According to rSCAN, HfTi3O8 (C2/m) (+3.6% biaxial strain in the (001) plane) has a volume of 11.2 Å³ per atom.
At the PBEsol level, ordered Ba0.5Sr0.5HfO3 (P4/mmm, no. 123) (-1% uniaxial strain along [001]) shows a mean lateral strain ε_lat of 0.183 %.
At the PBEsol level, Cr2S4Ti (C2/m, no. 12) (+2% uniaxial strain along [001]) shows a maximum first-shell S–neighbour separation r_max of 2.456 angstrom and a mean lateral strain ε_lat of -0.472 %.
At the Tersoff (force field) level, ordered Ge0.3Si0.7 (Cm, no. 8) (-1.2% uniaxial strain along [100]) shows an E_strain of 1.387 meV/atom and a uniaxial normal stress (compression negative) of -1.796 GPa.
According to PBEsol, CaAgGaSb2 (P3m1) (-1% biaxial strain in the (10-10) plane) has an electronic DOS in a window of about ±0.2 eV centered on the Fermi energy of 0.283 states/eV per atom, an E_strain of 0.547 meV/atom and a mean biaxial stress (tension positive) of -0.356 GPa.
At the r²SCAN+D4 level, CuPt-ordered GaAlAs2 (R3m) shows a computed energy gap of 1.41 eV.
At the PBE level, ordered Ba0.5Sr0.5TiO3 (Fm-3m, no. 225) shows a volume of 12.7 Å³ per atom.
According to PBEsol, ordered LiFeP0.5As0.5 (P4mm, no. 99) (-2.25% uniaxial strain along [001]) has an electronic DOS in a window of about ±0.2 eV centered on the Fermi energy of 0.561 states/eV per atom.
At the PBE level, CdSnO3 (R32) (-1.6% biaxial strain in the (11-20) plane) shows a computed minimum vertical band gap of 0.707 eV. In experiments on unstrained CdSnO3 (Pnma), the band gap is 3.0 eV (powder).
At the PBEsol+D3(BJ) level, ordered AlSb0.25As0.75 (P-43m, no. 215) (+1.5% uniaxial strain along [001]) shows a volume of 23.9 Å³ per atom.
According to PBEsol, As3O14PSi2 (P1, no. 1) has a lattice constant a of 4.494 angstrom, a cell parameter along the b axis of 6.492 angstrom, a length of lattice vector c of 7.387 angstrom, a mass density of 4.269 g cm⁻³ and an average nearest-neighbour interatomic distance of 1.659 angstrom.
According to r²SCAN, CIn2SV (P-6m2, no. 187) has an electronic DOS in a window of about ±0.2 eV centered on the Fermi energy of 0.448 states/eV per atom, a spin polarization around the Fermi energy of 53.20 % and a highest spin moment of any atom of 0.891 Bohr magnetons.
According to PBE, CuMnSb (I-4m2) (+1% uniaxial strain along [110]) has a computed energy gap of 0.00 eV. Measurements on unstrained CuMnSb (F-43m) find a band gap of 0 eV (a metal, no gap).
According to PBE+D3, a two-dimensional (2D) nanosheet of GaTe has a VBM depth below vacuum of 4.89 eV.
At the LDA level, Hg2Te3Zn (Imm2, no. 44) (-0.75% biaxial strain in the (010) plane) shows a lowest optical phonon frequency at Γ (imaginary shown as negative) of 24.67 cm⁻¹.
According to PBEsol, Co5FeMnPt (Pmmm, no. 47) (+2% uniaxial strain along [010], other dimensions held) has an electronic DOS in a window of about ±0.2 eV centered on the Fermi energy of 1.233 states/eV per atom, a spin polarization around the Fermi energy of -43.39 % and a highest spin moment of any atom of 3.019 Bohr magnetons.